| crystal | space group | case | expt. | method | remark | result |
|---|---|---|---|---|---|---|
| CdPb₄SeTe₄ | No. 160 | - | - | rev-vdW-DF2 | - | average volume per atom 33 Å³ per atom |
| Au3In | Pmmn | - | volume = 17.98 Å³/atom (diffraction) | GGA-PBEsol | - | average volume per atom 18 Å³ per atom |
| tungsten germanide WGe | No. 187 | - | - | GGA-PBE | without LO-TO splitting | highest optical phonon frequency at Γ 267 cm⁻¹ |
| ordered Hf₀.₂₅Ti₀.₇₅Si | No. 6 | +1% uniaxial strain along [010] | - | GGA-PBE | - | average volume per atom 16 Å³ per atom |
| CoAl6 | I4/mmm | - | - | PET-OMat-S (machine-learned potential) | - | average volume per atom 15 Å³ per atom |
| wolframite-type scandium orthotantalate | No. 13 | - | - | GGA-PBEsol | - | average volume per atom 12 Å³ per atom |
| LiSbO₂ | No. 51 | +3% biaxial strain in the (001) plane | - | DFT-LDA | doubtful: it relaxed to a cell whose proportions differ from the given one's by over 8% | average volume per atom 13 Å³ per atom |
| PdInSi | I4mm | - | - | revPBE | doubtful | average v_F 9.119 10⁵ m/s |